crystal	symmetry	system	functional	result	expt.
Pb2O(SeO4)	C2/m	-	hybrid DFT (HSE06)	calculated minimum vertical gap between the valence and conduction bands 3.99 eV	-
ilmenite NaBiO3	R-3	-	r²SCAN+rVV10	density ρ 6.61 g/cm^3; energy above the convex hull of competing phases -11 meV atom⁻¹; cohesive energy Ec 3.77 eV/atom	density = 6.5 g/cm³ (given as relative density)
La3SnC	Pm-3m	-	r²SCAN+rVV10	average volume per atom 28.1 Å³ per atom	-
tetragonal BaFeO4	I4_1/amd	-	r²SCAN+U	density ρ 4.08 g/cm^3; energy above the convex hull of competing phases 197 meV atom⁻¹	-
(0001)-oriented rhombohedral CoNi2Cu2 surface	R-3m	-	RPBE	RPBE-calculated hydrogen adsorption energy ΔE_H* -0.08 eV; *CO adsorption energy ΔE from RPBE -0.50 eV; DFT-RPBE adsorption energy of atomic hydrogen minus that of CO 0.42 eV	-
Sc2(HPO3)3	P63/m	-	DFT (r2SCAN)	average volume per atom 13.8 Å³ per atom	volume = 13.52 Å³/atom (293 K, diffraction)
monoclinic LiAl3O(BO4)(BO3)	P2_1/m	neutral v_B, boron-rich environment	DFT (r2SCAN)	formation enthalpy 10.04 eV	-
Ni4HgB4	Pmmn	-	DFT (r2SCAN)	density ρ 9.32 g/cm^3; cohesive energy Ec 5.00 eV/atom; DOS at EF 0.301 per eV per atom	-